{"compound": "rhombohedral Sb", "space_group": "R-3m", "system": "at 1.5 GPa", "experiment": "Sb (R-3m) at ambient pressure: volume 29.99 Å³/atom (78 K, diffraction)", "method": "DFT (PBE)", "atomic volume [A^3/atom]": 31.1}